Computed values

Within PET-OMat-S+D3(BJ) (machine-learned potential), Ga3AlIn2N6 in P31m (-3% uniaxial strain along [1-100]) is found to have a mean atomic volume of 12 Å³/atom. titanium(IV) sulfide in #164 (+1% biaxial strain in the (0001) plane) was studied in GFN1-xTB (tight binding) (remark: doubtful: it relaxed to a cell whose proportions differ from the given one's by over 8%), where its mean atomic volume equals 18 Å³/atom. When unstrained TiS2 (P-3m1) is measured, the volume is 18.96 Å³/atom (diffraction). AlB₂N₂P in #44 (-2.4% biaxial strain in the (001) plane) was studied in PBEsol, where its mean atomic volume equals 13 Å³/atom. Within PBE, Ag₂InSn in #187 (-0.75% uniaxial strain along [0001]) is found to have a mean atomic volume of 22 Å³/atom. Within r²SCAN, Pb₃S₂Se in #164 is found to have a mean atomic volume of 28 Å³/atom. KRu₂S₆ in #227 (at 8 GPa) was studied in PBE, where its mean atomic volume equals 19 Å³/atom. Ga₄TeSe₂S in #156 was studied in MACE-MPA-0+D3(BJ) (machine-learned potential), where its mean atomic volume equals 25 Å³/atom. Ba₈As₄OH₂ in #139 (+0.5% uniaxial strain along [001]) was studied in SevenNet-0 (machine-learned potential), where its mean atomic volume equals 32 Å³/atom. Within PBE, In₃GaN₄ in #6 (-0.75% biaxial strain in the (001) plane) is found to have a mean atomic volume of 15 Å³/atom. LaAl₂B in #180 was studied in PET-OMAD-S (machine-learned potential), where its mean atomic volume equals 18 Å³/atom. zincblende aluminium phosphide in #216 was studied in PW91, where its mean atomic volume equals 21 Å³/atom. Within LAK, fcc platinum (at 8 GPa) is found to have a mean atomic volume of 16 Å³/atom. In experiments on Pt (Fm-3m) at ambient pressure, the volume is 15.08 Å³/atom (diffraction). Within PET-OMAD-S (machine-learned potential), beta-CoGa (-1.2% uniaxial strain along [110]) is found to have a mean atomic volume of 11 Å³/atom. Experiment gives unstrained CoGa (Pm-3m) a volume of 11.92 Å³/atom (diffraction). Ga₃Sc₂InN₆ in #156 was studied in PET-OMat-S+D3(BJ) (machine-learned potential), where its mean atomic volume equals 11 Å³/atom. KIn2CSb in P4mm (-1.5% biaxial strain in the (001) plane) was studied in PBE, where its mean atomic volume equals 29 Å³/atom. bismuth antimonide in #160 (+4.5% biaxial strain in the (11-20) plane) was studied in PBE, where its mean atomic volume equals 37 Å³/atom. Within MACE-MPA-0+D3(BJ) (machine-learned potential), YIn₂AlO₆ in #146 (+1.6% uniaxial strain along [0001]) is found to have a mean atomic volume of 12 Å³/atom. Within SevenNet-0 (machine-learned potential), InScO₃ in #156 is found to have a mean atomic volume of 12 Å³/atom. Within PET-OMAD-S (machine-learned potential), GaAlNAs in Pmm2 (-1% uniaxial strain along [001]) is found to have a mean atomic volume of 16 Å³/atom. Within PBEsol, B2 RuTi in #221 is found to have a mean atomic volume of 14 Å³/atom. Experiment gives it a volume of 14.47 Å³/atom (diffraction). Within LAK, Hf3SnO8 in C222 is found to have a mean atomic volume of 14 Å³/atom. Within PET-OMat-S (machine-learned potential), Ti₇Nb₂ in #187 (-1.6% uniaxial strain along [0001]) is found to have a mean atomic volume of 17 Å³/atom. Sn2SiGe3 in Imm2 (-0.5% biaxial strain in the (001) plane) was studied in PBEsol, where its mean atomic volume equals 26 Å³/atom. MgNiTi₂O₆ in #146 (at 7.5 GPa) was studied in rigid-ion Morse (force field), where its mean atomic volume equals 10 Å³/atom.